First-principles data

GGA-PBEsol predicts that In2SSe2 (C2/m, no. 12) has a calculated E_gap of 0.48 eV.
optB88-vdW gives Ba2Se3S (P1) a calculated E_gap of 0.52 eV.
HISS+SOC gives MgTaZn (P4/nmm, no. 129) a calculated E_gap of 0.00 eV.
RS-DDH+SOC predicts that CdAg2TiS4 (I-4, no. 82) has a calculated E_gap of 2.05 eV.
r²SCAN gives chalcopyrite CdSnP2 (I-42d) (+1.5% shear strain between [110] and [001]) a calculated E_gap of 0.76 eV. Experimentally, unstrained CdSnP2 (chalcopyrite, I-42d) has a band gap of 1.17 eV.
r²SCAN+SOC predicts that Nb3Au (Pm-3n) (+1.5% biaxial strain in the (111) plane) has a calculated E_gap of 0.00 eV. When unstrained Nb3Au (Pm-3n) is measured, the band gap is 0 eV (a metal, no gap).
optB88-vdW gives Cs2LiIrCl6 (Fm-3m, no. 225) a calculated E_gap of 1.42 eV.
HSEsol+SOC predicts that ZrTiNb2N4 (Pmm2) has a calculated E_gap of 0.00 eV.
HSE gives CsInW2O8 (P-3m1, no. 164) a calculated E_gap of 6.40 eV.
HSE06+D3 predicts that LaHBrI (R3m, no. 160) has a calculated E_gap of 4.41 eV.
vdW-DF3-opt1 predicts that Ca3SnSe4 (P4/mmm, no. 123) (under an applied pressure of 2 GPa) has a calculated E_gap of 0.27 eV.
HSE gives RbPbTlBr6 (P312) (-0.75% biaxial strain in the (11-20) plane) a calculated E_gap of 2.20 eV.
PBE0 gives Li2AcAlTe3S (Cm, no. 8) a calculated E_gap of 2.87 eV.
HISS gives CuCo5 (P-62m) a calculated E_gap of 0.00 eV.
PBEsol0 gives Rb4STe (R-3m, no. 166) a calculated E_gap of 3.26 eV.
TPSSh gives SiCO2Cl (C2/m, no. 12) a calculated E_gap of 2.29 eV.
HSE gives SnHgZn3S3Te2 (Cm, no. 8) a calculated E_gap of 1.65 eV.
PBE0 gives Al2SiS (I-42d, no. 122) (uniaxial strain ε = +1% along [100]) a calculated E_gap of 2.40 eV.
HSE predicts that K2SnNbO6 (Fm-3m, no. 225) has a calculated E_gap of 0.00 eV.
HSE gives Cd5MgSe3Te3 (P3m1, no. 156) a calculated E_gap of 1.14 eV.
HSE06+D3(BJ) predicts that GeSiC2 (P-6m2) (+0.5% uniaxial strain along [1-100]) has a calculated E_gap of 2.27 eV.
GGA-PBEsol gives wurtzite MgTe (P63mc, no. 186) (+3% biaxial strain in (0001), no Poisson relaxation) a calculated E_gap of 2.04 eV. Experiment gives unstrained MgTe (β, wurtzite, P63mc) a band gap of 3.49 eV (direct).
r²SCAN gives Sr2SnO2SeS (Cm, no. 8) (+1% biaxial strain parallel to (100)) a calculated E_gap of 2.54 eV.
AM05 gives Ba4Hg (I4/m, no. 87) a calculated E_gap of 0.00 eV.
r²SCAN+D3(BJ)-ATM gives chalcopyrite CuBS2 a calculated E_gap of 1.93 eV. When it is measured, the optical gap is 3.61 eV (at an unstated temperature, by diffuse reflectance, on a powder).
DD-PBE0 gives SnSi5C6 (Pmm2, no. 25) a calculated E_gap of 1.64 eV.
PBEsol+U gives NaBiTi2O6 (C2/m) a calculated E_gap of 3.06 eV. When NaBiTi2O6 (alloy, R3c) is measured, the band gap is 3.26 eV (diffuse reflectance).
HSE gives Cu2HgGeSe2Te2 (Fmm2, no. 42) (-0.8% biaxial strain parallel to (010)) (remark: doubtful) a calculated E_gap of 0.37 eV.
B3LYP predicts that ZnB2GeO6 (R-3, no. 148) has a calculated E_gap of 6.00 eV.
HSEsol gives LaCu2Ni3 (P6/mmm) a calculated E_gap of 0.00 eV. Measurements on LaCu2Ni3 (P6/mmm) find a band gap of 0 eV (Haucke compound, a metal, no gap).
CAM-B3LYP predicts that MgZn5S5Se (P3m1) (on the lattice of CdZn5S5Se) has a calculated E_gap of 5.46 eV.
HSE12s gives HfInSn (Cmcm, no. 63) a calculated E_gap of 0.00 eV.